Calculated properties

We ran r2SCAN on BaCaZr2O6 (Imm2) and found that its ρ is 5.42 g/cc, its energy above the convex hull of competing phases is 44 meV per atom and its cohesive energy Ec is 6.81 eV per atom.
We ran PBEsol+DMFT at 600 K with a fixed double counting, paramagnetic on Fe₄CoAl (P4/mmm, no. 123) and found that its charge gap of the paramagnetic DMFT solution is 0.0 eV, its largest unscreened (instantaneous) local moment along one axis within DMFT is 2.62 μ_B and its largest screened local moment along one axis from paramagnetic DMFT is 2.30 μ_B.
When Ho4PdGa12 (Im-3m) is calculated with r2SCAN, the ρ is 8.58 g/cc, the energy above the convex hull of competing phases is -14 meV per atom and the D(EF) is 0.18 per eV per atom.
When the (010) surface plane of ZnBe₂Te₃ (Cc, no. 9) is calculated with r²SCAN+rVV10, the VBM depth below vacuum is 5.4 eV.
When Al₂Te₂Se (Imm2, no. 44) is calculated with r²SCAN+rVV10, quasi-harmonic to first order, the average linear CTE at 300 K (r2SCAN) is 8.8 10⁻⁶/K, the r²SCAN mean coefficient of linear thermal expansion (CLTE) between 300 and 1000 K is 9.3 10⁻⁶/K, the r2SCAN Grüneisen parameter γ at 300 K is 0.58 and the r2SCAN thermal pressure coefficient at 300 K is 0.74 MPa/K.
We ran r²SCAN+U on SnVO₂ (C2/m, no. 12) and found that its G is 55 GPa and its elastic modulus (E) is 146 GPa.
When CaWO4 (P2/c) is calculated with r2SCAN, the magnetic moment per atom is 0.0 μB/atom.
Experiment gives AgAlO2 (R-3m) a band gap of 3.2 eV (3-layer polytype, powder, diffuse reflectance). We ran HSE06 on delafossite silver aluminum oxide (R-3m, no. 166) and found that its calculated bandgap energy is 2.8 eV.